Simulation summary

With PBE, we obtain for reidite (ZrSiO4) in I41/a (+0.5% biaxial strain in the (001) plane) an average volume per atom of 10.1 Å³/atom. As measured, unstrained ZrSiO4 (I41/a) has a volume of 10.09 Å³/atom (diffraction).
Calculations on seifertite (SiO2) with PET-OMat-S (machine-learned potential) yield an average volume per atom of 7.9 Å³/atom. Experiment gives SiO2 (P3121) a volume of 12.58 Å³/atom (diffraction).